First-principles data

delta3-molybdenum mononitride
functional: PET-OMat-S (machine-learned potential)
V/N: 10.1 Å³/atom
measured: volume 10.01 Å³/atom (diffraction)

Pt₇Co₂ [Fmmm]
functional: EAM (force field)
V/N: 14.1 Å³/atom

Au₂NaPO₄ [I4̄2m]
functional: DFT (r2SCAN)
V/N: 13.5 Å³/atom

V₂WC [Cmcm]
functional: DFT (r2SCAN)
V/N: 11.3 Å³/atom

TlHgCsCl₆ [P312]
functional: DFT (r2SCAN)
V/N: 35.4 Å³/atom

WZr₂Si₂ [P4/mbm]
functional: rev-vdW-DF2
V/N: 17.0 Å³/atom

Cd₃Ir₄Fe [P4/mmm]
functional: r2SCAN-L
V/N: 16.1 Å³/atom

Sr2HfPtO6 [Fm-3m]
functional: DFT (PBEsol)
V/N: 12.9 Å³/atom

SnC [P63mc]
functional: DFT (r2SCAN)
V/N: 16.1 Å³/atom

Cd₂K₂STeSe [Cm], -1.5% equibiaxial strain in (001)
functional: DFT (r2SCAN)
V/N: 31.2 Å³/atom

Nb₂WGe₂Si₄ [C2/m], under uniaxial strain of +2% in the [001] direction
functional: MACE-MPA-0 (machine-learned potential)
V/N: 15.0 Å³/atom

Rb₂GeClBr₅ [I4mm], +1.6% equibiaxial strain in (001)
functional: DFT (r2SCAN)
V/N: 32.4 Å³/atom

BeLiNaGeSe₄ [I4̄], under uniaxial strain of -0.5% in the [001] direction
functional: DFT (r2SCAN)
V/N: 23.0 Å³/atom

FeTa₆Sb₂ [P6̄2m]
functional: HISS
V/N: 17.6 Å³/atom

Co₂NiGe₂ [P4/mbm], under 5 GPa
functional: SG4
V/N: 11.6 Å³/atom

tetragonal calcium titanate perovskite, under uniaxial strain of -1.5% in the [110] direction
functional: DFT (PBEsol)
V/N: 11.0 Å³/atom
measured: unstrained CaTiO3 (I4/mcm): volume 11.76 Å³/atom (298 K, diffraction)

Ni₅Os₄ [I4/mmm]
functional: PET-OMat-S (machine-learned potential)
V/N: 12.5 Å³/atom

ScNi2InN [P4/mmm]
functional: DFT (r2SCAN)
V/N: 13.6 Å³/atom

C₂₂H₁₂S₂ [P2₁], under 6 GPa
functional: r2SCAN+D4
V/N: 8.3 Å³/atom
measured: C22H12S2 (P21) at ambient pressure: volume 10.66 Å³/atom (293 K, diffraction)

Ga₅P₃As₂ [C2]
functional: PET-MAD-S 1.6 (machine-learned potential)
V/N: 21.2 Å³/atom

Fe₄B₃ [C2/c]
functional: DFT (PBEsol)
V/N: 8.3 Å³/atom

Fe₄VSc₃ [R3̄m]
functional: DFT (r2SCAN)
remark: doubtful
V/N: 15.8 Å³/atom

Mg2Ge3ZnS6 [P2/m]
functional: DFT (PBEsol)
V/N: 17.9 Å³/atom

InHg₂Y₂ [P4/mbm]
functional: DFT (r2SCAN)
V/N: 25.4 Å³/atom

Hf₃MgN₄ [Pm3̄m]
functional: DFT (PBEsol)
V/N: 11.1 Å³/atom

HfIr6Sn [Amm2]
functional: DFT (PBEsol)
V/N: 15.2 Å³/atom

Ga₄As₃N [Pm3̄m]
functional: LAK
V/N: 17.6 Å³/atom

Ca₂CdPBi [Cmc2₁]
functional: hybrid DFT (HSE06)
V/N: 27.2 Å³/atom

CuZrSiP [P4/nmm]
functional: DFT (PBEsol)
V/N: 14.8 Å³/atom

zinc sulfide [P3m1], -1% equibiaxial strain in (101̄0)
functional: Stillinger-Weber (force field)
V/N: 19.6 Å³/atom
measured: unstrained ZnS (8-layer polytype, P63mc): volume 19.71 Å³/atom (diffraction)

cubic TiS2 [Fd-3m], -1.6% uniaxial strain along [001]
functional: PET-MAD-S 1.6 (machine-learned potential)
V/N: 19.5 Å³/atom
measured: unstrained TiS2 (C2/m): volume 39.12 Å³/atom (diffraction)

Ga₆CoBa [P4/mmm]
functional: DFT (PBEsol)
V/N: 18.6 Å³/atom